DFT results

Ga2AlP3 [I-4m2], (100) slab, t_film = 7.7 Å / GGA-PBEsol / average distance from each atom to its closest neighbor 2.332 Å / extent of the slab's atomic coordinates along the surface normal 6.243 Å / minimum atomic pair distance r_min 2.317 Å
CuPt-ordered In2PAs, (11-20) slab, t_film = 6.3 Å / GGA-PBEsol / average distance from each atom to its closest neighbor 2.558 Å / extent of the slab's atomic coordinates along the surface normal 4.836 Å / minimum atomic pair distance r_min 2.514 Å
CdSb [Pbca], (001) surface, 4.3 Å film / WC / calculated minimum direct energy gap 1.342 eV
Zr3CN2 [P-3m1] / LDA / N(E) within ~0.2 eV of EF 0.308 states/eV per atom
monoclinic KO3Cl [P2_1/m], (010) slab, t_film = 11.2 Å / GGA-PBEsol / calculated minimum direct energy gap 5.088 eV [lab value: bulk KO3Cl (P21/m): band gap = 8.0 eV (reflection and photoemission yield spectra)]
PdTaNbS6 [Cm] / rev-vdW-DF2 / N(E) within ~0.4 eV of EF 0.159 states/eV per atom
LiGaS2 [Pna2_1], (110) slab, t_film = 10.1 Å / HSE06@PBE / electron affinity (EA) 3.00 eV
Mo2S3Se [Pmn2_1], Fe on the Mo site (Fe_Mo) (next to 6 S), 12.5% Fe-doped / PBE+D3(BJ) / net spin magnetic moment per cell 1.997 μ_B / largest atomic spin magnetic moment 1.788 μ_B
WAsI [Pm], Nb on the W site (Nb_W) (next to 1 As, 5 I and 2 W), 12.5% Nb-doped / r2SCAN+D3(BJ) (remark: doubtful: a reported test of magnetic order or of stability may not show what is said of it) / N(E) within ~0.4 eV of EF 0.384 states/eV per atom
YCl [R-3m] / LDA / N(E) within ~0.2 eV of EF 1.504 states/eV per atom / average vF 0.895 10⁵ m/s
CoCuAl2 [Pmn21], (100) surface, 6.2 Å film / LDA (remark: doubtful: it includes the strain energy of another functional's geometry) / surface energy per unit area 1.96 J/m2
NaBaSrO6Cl [F-43m] / r²SCAN (remark: doubtful: it includes the strain energy of another functional's geometry) / energy of mixing ΔE_mix (reference states: NaSr2O6Cl and NaBa2O6Cl, both in space group Fm-3m) 13.80 meV atom⁻¹
WCoCuAl [P4mm], (110) slab, t_film = 5.9 Å / GGA-PBEsol / N(E) within ~0.2 eV of EF 1.035 states/eV per atom / spin polarization around the Fermi energy -22.79 % / largest atomic spin magnetic moment 0.856 μ_B
CoNi2Si6 [P-3m1], (10-10) surface, 6.6 Å film / r²SCAN (remark: doubtful: it includes the strain energy of another functional's geometry) / surface energy per unit area 1.83 J/m2
TiMoSi2 [Pmn21] / r²SCAN / lattice parameter a 3.942 Å / unit cell dimension b 6.051 Å / c-axis lattice parameter 4.837 Å
In2GaAlN4 [Pm] / GGA-PBE (remark: doubtful) / ε(0) 12.1
ReSnS2Te2 [Imm2] / SevenNet-l3i5 (machine-learned potential) / ΔEf -0.30 eV/atom
BGaAlP3 [Imm2], (010) slab, t_film = 3.6 Å / PBE+D3 (remark: doubtful: it includes the strain energy of another functional's geometry) / surface energy per unit area 0.81 J/m2
InAlN2 [R-3m] / GGA-PBE / lattice parameter a 3.103 Å / c-axis lattice parameter 15.42 Å
Co2FeSi [Fm-3m] / GGA-PBE / total magnetic moment per atom 1.35 μB per atom [lab value: saturation moment per atom = 1.488 μB (full Heusler L21)]
SnGeSeTe [Pm], isolated sheet, 2L / PBE0@PBE / calculated minimum direct energy gap 1.398 eV
gamma-CuCl, (110) slab, t_film = 11.5 Å / HSE06 (remark: doubtful: the cells may differ in a second way, such as a distortion that only some of them made, so their differences needn't come from the stated change) / calculated E_gap 3.08 eV [lab value: bulk CuCl (F-43m): band gap = 3.4 eV (4 K)]
wurtzite GaP, (11-20) slab, t_film = 7.8 Å / GLLB-SC / calculated E_gap 2.95 eV [lab value: GaP (P63mc): band gap = 2.19 eV (nanostructure, film, 10 K, photoluminescence excitation)]
MgZn5O6 [P3m1], neutral Zn vacancy (site 3 of 5), 36-atom cell / GGA-PBE (remark: doubtful: the moment doesn't fit the electron count, so bands are partly filled on this k-mesh) / net spin magnetic moment per cell 1.751 μ_B / largest atomic spin magnetic moment 0.314 μ_B